GaAlBa4Te8 in Pm by PET-OMat-S (machine-learned potential) -> average volume per atom 38.0 Å3/atom
MoFe3Si2 in P4/mmm by HISS -> average volume per atom 10.6 Å3/atom
CdMg2O3 in P-3m1, +0.8% biaxial strain parallel to (10-10) by DFT-r2SCAN -> average volume per atom 10.7 Å3/atom
Al2In2N3P in P3m1 by DFT-r2SCAN -> average volume per atom 14.8 Å3/atom
IGZO (InGaZnO4) in R3m by r2SCAN+D4 -> average volume per atom 11.6 Å3/atom
HfZrS2Se2 in P1 by rVV10 -> average volume per atom 24.4 Å3/atom
Ni2AlFe3 in P3m1 by r2SCAN+rVV10 -> average volume per atom 11.8 Å3/atom
Pb2AlTaO6 in Fm-3m, at 6 GPa by DFT-r2SCAN -> average volume per atom 11.7 Å3/atom
Cu2YMg in P63/mmc by DFT-r2SCAN -> average volume per atom 18.5 Å3/atom
Rh2Ba2Si in R-3m by r2SCAN+SOC -> average volume per atom 30.4 Å3/atom
Ga4P3As in P3m1, -0.5% biaxial strain parallel to (11-20) by DFT-PBEsol -> average volume per atom 20.6 Å3/atom
InAl5As3Bi3 in P3m1 by LAK -> average volume per atom 29.8 Å3/atom
lanthanum sulfide bromide (LaSBr) in P4/nmm by r2SCAN+D3(BJ) -> average volume per atom 29.0 Å3/atom
AlYLaIn in F-43m by DFT-r2SCAN -> average volume per atom 27.2 Å3/atom
Cs2POF5 in I4mm by DFT (LDA) -> average volume per atom 18.0 Å3/atom
Hg2Cd2Se3Te in Pm by DFT-PBEsol -> average volume per atom 29.9 Å3/atom
rock-salt barium selenide by LAK -> average volume per atom 37.8 Å3/atom; vs expt.: volume = 35.94 Å³/atom (diffraction)
Rb2HI in P4/mmm by DFT-r2SCAN -> average volume per atom 44.0 Å3/atom
AgRhMg4 in P4/mmm by HSE12s -> average volume per atom 18.2 Å3/atom
POBr in P4/nmm by vdW-DF-cx -> average volume per atom 16.1 Å3/atom
Y2Sc2CSn2 in I4/mmm by DFT-r2SCAN -> average volume per atom 23.1 Å3/atom
MoWTa2 in F-43m by TM -> average volume per atom 16.6 Å3/atom
RhFeBaP2 in I-4m2 by AM05 -> average volume per atom 18.4 Å3/atom
CuAl4 in R-3m by HISS -> average volume per atom 15.1 Å3/atom